Computed values

* C₂₂F₁₄ (space group P2₁/c, no. 14): HSE12 calculated smallest valence-to-conduction band gap at the same k-point 1.254 eV, directional harmonic mean hole mass ⟨1/m_h*⟩⁻¹ 2.701 m_e [experiment: C22F14 (P21/c): band gap = 2.5 eV (film, 10 nm)]
* CsHgTlCl6 (space group P312), +2% uniaxial strain along [11-20]: HSE06 calculated VBM–CBM gap 3.33 eV
* AlYAg₂ (space group Fm3̄m, no. 225): RPA@r2SCAN (remark: doubtful: it includes the strain energy of another functional's geometry) E_f -0.33 eV per atom
* NbMoSnC (space group P3̄m1, no. 164): PBEsol bulk modulus 188 GPa
* Ru₆CoSi₇ (space group P4/mmm, no. 123): r2SCAN c33 526.4 GPa, c44 67.98 GPa, Hill-averaged Poisson ratio 0.334, longitudinal sound velocity v_l (polycrystalline) 6.975 km s⁻¹, polycrystalline transverse sound velocity 3.482 km s⁻¹, Debye temperature derived from elastic moduli 506.7 K
* B19 MoPt: PBEsol+DMFT maximum dynamically screened moment of a d shell in the paramagnetic state 0.057 Bohr magnetons, largest instantaneous d-electron local moment 1.756 Bohr magnetons, effective mass enhancement 1.083
* Hf₂ReMn₃ (space group R3̄m, no. 166): r2SCAN c13 117.5 GPa, c33 326.6 GPa, c44 77.28 GPa, maximum site-projected spin moment 2.155 Bohr magnetons, Hill-averaged Poisson ratio 0.280, longitudinal sound velocity v_l (polycrystalline) 4.828 km s⁻¹
* Ni4CoAl5 (space group P4/mmm): PET-OMat-S (machine-learned potential) E_f -0.64 eV per atom
* ScGa₆As₇ (space group R3m, no. 160): r2SCAN electron band mass 0.08 m_e
* Co6SiGe3 (space group Cm), -3.6% uniaxial strain along [001]: PBEsol volume 12.0 Å^3/atom
* Mg₂PbH₆ (space group P3̄1m, no. 162): PET-MAD-S 1.6 (machine-learned potential) polycrystalline shear modulus in the Voigt-Reuss-Hill approximation 21.59 GPa, Hill-averaged Young's modulus 54.45 GPa, c11 78.22 GPa, c12 29.93 GPa, c13 24.56 GPa, c33 43.45 GPa
* CsNaMnCl₄Br₂ (space group I4̄m2, no. 119): r2SCAN E_f -1.54 eV per atom
* Mn2Co3Sn (space group P-3m1): HSE06 net spin moment 1.87 Bohr magnetons per atom
* TaVS2Se2 (space group R3m): optB88-vdW electronic DOS in a window of about ±0.2 eV centered on the Fermi energy 0.654 states/eV per atom, spin polarization around the Fermi energy -26.13 %, maximum site-projected spin moment 0.902 Bohr magnetons
* AlYMg₂ (space group Fm3̄m, no. 225): OFR2 volume 21.4 Å^3/atom
* Mn₄CoPdNi₂ (space group Cmmm, no. 65), 10 GPa: PBEsol volume 10.5 Å^3/atom